Computed values

BEEF-vdW run on Pt7AlGe2 in I4/mmm finished: V/N = 16.5 Å^3/atom
PBEsol run on beta-Li3TaO4 in C2/c, at 5 GPa finished: theoretical smallest direct gap = 4.513 eV [experiment: Li3TaO4 (C2/c) at ambient pressure: smallest direct gap = 4.85 eV (diffuse reflectance)]
MS2 run on Mg4PdPt2 in R-3m finished: average DOS within approximately ±0.2 eV of the Fermi level = 0.320 states/eV per atom
WC run on Fe5Si in P-3m1, +0.5% biaxial strain in the (0001) plane finished: theoretical bandgap energy = 0.00 eV